DFT results

tetragonal FOY was studied in DFT-LDA, where its calculated bandgap energy equals 4.80 eV. In experiments on FOY (R-3m), the band gap is 7.2 eV (powder).

AlB5N6 (space group P3m1) (at 5 GPa) was studied in vdW-DF2, where its calculated minimum direct band gap equals 5.237 eV.

ordered CdS0.25Se0.5Te0.25 (space group P-4m2, tetragonal) (external pressure of 4 GPa) was studied in DFT (PBEsol), where its wavenumber of the lowest-lying optical phonon at the Brillouin zone centre (negative if imaginary) equals 19.24 cm^-1.

AlPd6Ta (space group P4/mmm, tetragonal) was studied in hybrid DFT (HSE06) (remark: without LO-TO splitting), where its highest phonon wavenumber at q = 0 (without LO–TO splitting) equals 226 cm^-1.

Ga2MnNi3 (space group P-3m1, trigonal) (+1.5% equibiaxial strain in (0001), other strain components zero) was studied in DFT (r2SCAN), where its net spin moment equals 0.79 μ_B/atom.

Within AM05, GaKO2 (space group P6_3/mmc, hexagonal) is found to have a calculated bandgap energy of 3.42 eV.

CaPd2Sn (space group R-3m, rhombohedral) was studied in hybrid DFT (HSE06), where its bulk modulus B_0 equals 52 GPa.

Within DFT (PBEsol), Hf2Pt2Sr (space group I4/mmm, tetragonal) is found to have a basal-plane resistivity scaling figure of merit (ρ_0λ) of 16.75 10⁻¹⁶ Ω m², a ρλ along the c-axis of 26.12 10⁻¹⁶ Ω m², a polycrystalline Poisson's ratio ν (Hill average) of 0.327, a longitudinal wave velocity of the polycrystalline aggregate of 3.732 km s⁻¹, a polycrystalline transverse sound velocity of 1.893 km s⁻¹ and a θ_D^el of 222.6 K.

Within DFT (PBEsol), C6Si5Ta (space group P3m1, trigonal) is found to have an E_f of -0.13 eV/atom.

S2Se4V2W (space group Cm, monoclinic) (cell parameters taken from WMo2S2Se4) was studied in rVV10, where its DOS near E_F (about ±0.2 eV) equals 0.419 states/eV per atom, its spin polarization around the Fermi energy equals 10.53 % and its largest on-site spin moment equals 0.808 μB.

Within DFT (r2SCAN), OTe3Zn4 (space group P-43m, cubic) (+3% equibiaxial strain in (001), other strain components zero) is found to have a wavenumber of the lowest-lying optical phonon at the Brillouin zone centre (negative if imaginary) of 57.30 cm^-1.

Within optB86b-vdW, ScIrZn2 (space group I4/mmm) is found to have a calculated bandgap energy of 0.00 eV.

Sc3Zn2In (space group P4/mmm) was studied in DFT (PBEsol), where its volume equals 19.2 A^3/atom.

Within hybrid DFT (HSE06), SnS2 (space group Pnnm) (on the lattice of PbS2) is found to have a calculated bandgap energy of 0.80 eV. In the lab, unstrained SnS2 (2H polytype, hexagonal layered, P-3m1) shows a band gap of 2.25 eV (single crystal, 300 K, FTIR optical absorption).

Within r2SCAN+rVV10, CGe3Si6 (space group Cm, monoclinic) (-3% [001] uniaxial strain) is found to have a ΔE vs. the undeformed cell of 11.33 meV/atom and a longitudinal stress in uniaxial tension (+) or compression (−) of -6.476 GPa.

Be4CdS5 (space group I-4m2, tetragonal) was studied in DFT (r2SCAN), where its wavenumber of the lowest-lying optical phonon at the Brillouin zone centre (negative if imaginary) equals 65.42 cm^-1, its average lattice thermal conductivity at 300 K equals 19.57 W/mK, its κ_L (⊥ c, 300 K) equals 25.34 W/mK and its average κ_L at 300 K (isotopically pure) equals 20.31 W/mK.

cubic BaO3Sn was studied in DFT (PBEsol), where its VRH shear modulus G equals 96.32 GPa, its Hill Young's modulus E_H equals 238.3 GPa, its c11 equals 284.0 GPa, its c12 equals 84.52 GPa and its c44 equals 94.11 GPa. In the lab, it shows a shear modulus of 99.9 GPa (ceramic, 298 K, 95% dense) and a Young's modulus of 244 GPa (powder, ultrasonic pulse-echo).

ordered SrSe0.8Te0.2 (space group Immm, orthorhombic) was studied in DFT (PBEsol) (remark: without LO-TO splitting), where its highest phonon wavenumber at q = 0 (without LO–TO splitting) equals 174 cm^-1.

Within r2SCAN+SOC, PPd2SnSr (space group I4mm, tetragonal) is found to have a volume of 20.6 A^3/atom.

LiSe8 (space group P-1, triclinic) was studied in r2SCAN+D3(BJ), where its E_f equals -0.11 eV/atom.

ordered Mg0.4Zn0.6S0.2Te0.8 (space group R3m, rhombohedral) was studied in PET-OMAD-S+D3(BJ) (machine-learned potential), where its E_f equals -0.52 eV/atom.

Ir2CoNi (space group C2/m) (+1.5% uniaxial strain along [100]) was studied in hybrid DFT (HSE06), where its net spin moment equals 1.08 μ_B/atom.

Al4Co3Ru (space group P4/mmm, tetragonal) was studied in DFT (r2SCAN), where its calculated bandgap energy equals 0.00 eV.

Within DFT-LDA, InKO2 (space group P6_3/mmc, hexagonal) (-1% (11-20) biaxial strain) is found to have a wavenumber of the lowest-lying optical phonon at the Brillouin zone centre (negative if imaginary) of 61.48 cm^-1.